Simulation summary

r²SCAN gives the neutral nitrogen vacancy (VN) (next to 3 Ge and 1 Si) in ordered Ge1.5Si1.5N4 in R-3m, rhombohedral (28-atom supercell) a mean radial displacement of the defect's first coordination shell (positive outward) of 0.002 angstrom and a max. displacement of host atoms of 0.030 angstrom.
LDA predicts that a (11-20) slab of ordered Hf0.75Zr0.25N in R-3m, rhombohedral (8.0 Å thick) has an electronic DOS in a window of about ±0.2 eV centered on the Fermi energy of 0.515 states/eV per atom.
Experiment gives RhTe2 (Pa-3) a volume of 22.27 Å³/atom (diffraction). MACE-MPA-0 (machine-learned potential) gives pyrite-type rhodium ditelluride an atomic volume of 23 Å^3/atom.
PET-MAD-S 1.6 (machine-learned potential) gives a (001) slab of rhodium silicide (RhSi) in P21/c, monoclinic (5.1 Å thick) a γ_surf of 1.6 J m⁻².
HSE06 gives a sheet of Al2SeS in P63mc (2 layers) (remark: doubtful) an electron affinity of 3.9 eV.
AM05 gives sulfur replacing fluorine (SF) (3-fold site) in PbCl2-type strontium fluoride (1-in-16 replacement) a total spin moment per cell of 1 μ_B and a maximum local spin moment of 0.709 μ_B.
PET-OMat-S (machine-learned potential) predicts that YAg2Au2In in Imm2 (remark: doubtful: the cell and its end members may not have kept one structure) has an alloy formation enthalpy from the F-43m parent compounds YAg4In and YAu4In of -29.52 meV per atom.
LDA predicts that a 2D sheet of 1T-platinum diselenide (number of layers: 1) has an ionization potential of 5.9 eV.
PBEsol gives a neutral Fe vacancy in Co3Fe in Pm-3m (32-atom cell) a mean radial displacement of the defect's first coordination shell (positive outward) of -0.052 angstrom and a max. displacement of host atoms of 0.052 angstrom.
PBE+D4 gives N substituting for O (next to 3 Mg and 3 Zn) in Mg2ZnO3 in P-3m1 (1 in 12) a total spin moment per cell of 1 μ_B and a maximum local spin moment of 0.639 μ_B.
LDA predicts that Al8C3SiGe2 in Cm has a formation energy per atom of 0.1 eV atom⁻¹.
HSE06 predicts that phosphorus replacing selenium (PSe) (site 1 of 2) in KNaLi2Se2 in P4mm, tetragonal (+1% equibiaxial strain parallel to (001), P doping level 25%) has a theoretical largest energy gap near the Fermi level of 1.871 eV, a theoretical energy gap between occupied and unoccupied states of 0.000 eV, a total spin moment per cell of 1 μ_B and a maximum local spin moment of 0.331 μ_B.
PBE predicts that a 2D sheet of Bi3Sb3Se8S has an electron band mass of 0.12 m0.
rSCAN predicts that a (010) slab of TiSiN2O in Cc, monoclinic (11.6 Å thick) (remark: doubtful: it includes the strain energy of another functional's geometry) has a γ_surf of 1.7 J m⁻².
PBEsol gives a neutral As-on-In antisite (site 1 of 2) in In2GaAlAs4 in R3m (32-atom cell, from the pure elements) (remark: doubtful) a formation enthalpy of 1.5 eV.
PET-OMat-S (machine-learned potential) gives Ni2CuAl in Pmm2, orthorhombic (remark: without LO-TO splitting) a highest phonon wavenumber at q = 0 (without LO–TO splitting) of 316 cm^-1.
HSE06@PBE gives a sheet of BiSb3Se2Te4 in Pm (2 layers) (remark: doubtful) an electron affinity of 4.0 eV.
PBEsol predicts that the (11-20) surface of ZrRuN2 in R-3m (10.0 Å film) has a theoretical energy gap of 0.0 eV.
PBEsol gives a (010) slab of PtCu3 in C2/m, monoclinic (5.4 Å thick) a workfunction of 4.6 eV.
PBEsol gives the (100) surface of PtNiGe2 in Pmn21 (3.6 Å film) a workfunction of 5.0 eV.
PET-OMAD-S (machine-learned potential) gives a (010) slab of Si2GeC in Cm, monoclinic (5.2 Å thick) a γ_surf of 1.1 J m⁻².
PBE gives molybdenum replacing iridium (MoIr) in a sheet of CoIrCl6 (1-in-4 replacement) a lattice parameter a of 5.986 angstrom, a thickness d from the bottommost to the topmost atom of 2.663 angstrom, a mean dopant-site bond length (CN = 6) of 2.422 angstrom and a per-atom area change ΔA/A0 of 0.785 %.
r²SCAN predicts that CuPt-ordered In0.5Ga0.5As has a lattice parameter a of 4.165 angstrom and a c lattice constant of 20.47 angstrom.
r²SCAN gives a (100) slab of sodium iron arsenide (NaFeAs) in P4/nmm, tetragonal (7.7 Å thick) (remark: doubtful) an electronic DOS in a window of about ±0.2 eV centered on the Fermi energy of 1.089 states/eV per atom.
PBE gives Hf2ZrS3 in R32, rhombohedral a theoretical energy gap of 0.0 eV.
PBE gives a (001) slab of rubidium fluoride (RbF) in Fm-3m, cubic (10.9 Å thick) a γ_surf of 0.2 J m⁻².
PBE gives a (001)-oriented slab of zirconium germanate (ZrGeO4) (ca. 11 Å thick, outermost oxygen exchanged for selenium) an ionization potential of 4.8 eV.
PBE gives BAlAsSb in R3m, rhombohedral a formation energy per atom of 0.0 eV atom⁻¹.
PBE gives arsenic replacing tellurium (AsTe) (next to 3 Ga) in Ge2SbGaTe5 in P3m1, trigonal (x_As = 20%) an electronic DOS in a window of about ±0.4 eV centered on the Fermi energy of 0.391 states/eV per atom.
PET-OMAD-S (machine-learned potential) gives ordered InP0.5As0.5 in Cm, monoclinic an atomic volume of 27 Å^3/atom.
Measurements on bulk InN (zincblende, F-43m) find a band gap of 0.61 eV (direct). PBE gives a (110) slab of indium(III) nitride (InN) in F-43m, cubic (8.9 Å thick) a theoretical energy gap of 0.4 eV.
PBE+D3(BJ) gives a (010) slab of InAlB2Sb4 in Cm, monoclinic (4.0 Å thick) (remark: doubtful: it includes the strain energy of another functional's geometry) a γ_surf of 0.5 J m⁻².